formula & space group & theory & remark & result & experiment \\
\hline
Ag$_2$O$_3$Pd & C2/m & HSE & - & calculated minimum direct band gap 1.42 eV & - \\
As$_4$Cu$_4$P$_6$Sn & R3m & r²SCAN & - & calculated minimum direct band gap 0.75 eV & - \\
BaLa3LuSi3O13 & P63 & r²SCAN & - & calculated minimum direct band gap 5.40 eV & - \\
LiO$_6$TaY$_2$ & P2$_1$/c & HSE & - & calculated minimum direct band gap 5.97 eV; theoretical density 6.40 g/cc; decomposition energy (negative if stable) 36 meV/atom & - \\
Cu$_3$K$_2$O$_{12}$Se$_4$ & C2/m & r2SCAN+U & - & calculated minimum direct band gap 1.66 eV & - \\
O$_{12}$Sm$_4$Ti$_3$ & R$\bar{3}$ & HSE & 4f levels left out & calculated minimum direct band gap 4.52 eV & - \\
AsLiO$_5$Si & P$\bar{1}$ & HSE & - & calculated minimum direct band gap 5.90 eV & - \\
Ga2AlN3 & Imm2 & HSE & - & calculated minimum direct band gap 3.77 eV; calculated E$_g$ (with SOC) 3.77 eV; theoretical density 5.23 g/cc; decomposition energy (negative if stable) 15 meV/atom & Ga2AlN3 (alloy, P63mc): band gap = 4.09 eV (film, photoluminescence peak) \\
AlHf$_2$Mn$_2$N$_5$ & R3m & HSE & - & calculated minimum direct band gap 2.60 eV; calculated E$_g$ (with SOC) 2.36 eV & - \\
δ-AlLiO$_2$ & - & HSE & - & calculated minimum direct band gap 8.32 eV & - \\
O$_2$Te & P$\bar{4}$2$_1$m & HSE06+D3 & - & calculated minimum direct band gap 4.91 eV; calculated E$_g$ (with SOC) 3.69 eV; theoretical density 5.32 g/cc; decomposition energy (negative if stable) 25 meV/atom & O2Te (P41212): band gap = 3.58 eV (powder, 295 K, diffuse reflectance); O2Te (alpha-O2Te (paratellurite), P41212): smallest direct gap = 3.79 eV (powder, diffuse reflectance spectroscopy); O2Te (tetragonal, P41212): density = 5.99 g/cm³ (298 K, X-ray density) \\
MgN$_2$Sn & I$\bar{4}$2d & HSE & - & calculated minimum direct band gap 2.21 eV; calculated E$_g$ (with SOC) 2.20 eV & MgN2Sn (alloy, Fm-3m): band gap = 2.3 eV \\
olivine-type LiNiO$_4$P & - & r2SCAN+U & - & calculated minimum direct band gap 4.39 eV & optical gap = 5.1 eV (powder, main absorption edge in diffuse reflectance) \\
F$_2$GeO & P3$_1$21 & HSE & - & calculated minimum direct band gap 6.35 eV; theoretical density 3.23 g/cc; decomposition energy (negative if stable) 2 meV/atom & - \\
AgCsRbTaTe$_4$ & P$\bar{1}$ & HSE & - & calculated minimum direct band gap 1.89 eV; calculated E$_g$ (with SOC) 1.79 eV & - \\
O$_{10}$Po$_2$Ti$_3$ & P$\bar{1}$ & HSE & - & calculated minimum direct band gap 3.32 eV; calculated E$_g$ (with SOC) 2.61 eV; theoretical density 6.79 g/cc; decomposition energy (negative if stable) 49 meV/atom & - \\
HP-Bi$_2$O$_3$ & - & r2SCANh & - & calculated minimum direct band gap 2.76 eV; calculated E$_g$ (with SOC) 2.63 eV; theoretical density 9.69 g/cc & Bi2O3 (bismite, P21/c): density = 9200 kg/m³ (298 K); Bi2O3 (phase not stated): band gap = 2.8 eV (300 K, direct); Bi2O3 (β, tetragonal, P-421c): band gap = 2.58 eV \\
Ag$_2$SiTe$_4$Zn & I$\bar{4}$ & HSE06+D3 & - & calculated minimum direct band gap 1.73 eV; theoretical density 5.98 g/cc; decomposition energy (negative if stable) 5 meV/atom & - \\
ITeW & F$\bar{4}$3m & HSE & - & calculated minimum direct band gap 1.63 eV & - \\
Ag$_6$As$_{12}$PdSi$_6$Sn$_4$ & I$\bar{4}$3m & r²SCAN & - & calculated minimum direct band gap 0.39 eV & - \\
MgO$_2$Zn & Pna2$_1$ & r²SCAN & - & calculated minimum direct band gap 2.72 eV & MgO2Zn (alloy, P63mc): band gap = 4.5 eV (film) \\
O$_{10}$SnTa$_2$Te & P1 & r²SCAN & - & calculated minimum direct band gap 3.13 eV & - \\
B$_2$CsO$_6$Ta & Pmn2$_1$ & HSE & - & calculated minimum direct band gap 5.27 eV; calculated E$_g$ (with SOC) 4.93 eV & - \\
BO$_6$Sb$_3$ & P6$_3$/m & HSE & - & calculated minimum direct band gap 4.72 eV; calculated E$_g$ (with SOC) 4.72 eV; theoretical density 3.77 g/cc; decomposition energy (negative if stable) 16 meV/atom & - \\
O$_3$PbTi & R3m & r2SCANh & - & calculated minimum direct band gap 3.46 eV; calculated E$_g$ (with SOC) 3.30 eV; theoretical density 8.09 g/cc; decomposition energy (negative if stable) 13 meV/atom & O3PbTi (P4mm): density = 7.9 g/cm³ (single crystal) \\
O$_6$Ta$_3$Y & P6$_3$22 & HSE & - & calculated minimum direct band gap 2.45 eV; calculated E$_g$ (with SOC) 2.24 eV & - \\
InMgNaPbSe$_4$ & Imma & HSE & - & calculated minimum direct band gap 1.13 eV & - \\
SrHgO2 & R-3m & r²SCAN & - & calculated minimum direct band gap 3.29 eV & - \\
As$_2$SeSnZn$_2$ & I$\bar{4}$m2 & HSE & - & calculated minimum direct band gap 0.96 eV & - \\
w-BN & P63mc & r²SCAN & - & calculated minimum direct band gap 8.99 eV & BN (hexagonal (layered), P63/mmc): smallest direct gap = 6.42 eV (film, 300 K, photocurrent excitation spectroscopy) \\
CdGe$_2$P$_4$Zn & I$\bar{4}$ & r²SCAN & - & calculated minimum direct band gap 1.42 eV & - \\
NaCd2InS4 & I-42m & HSE & - & calculated minimum direct band gap 2.52 eV & - \\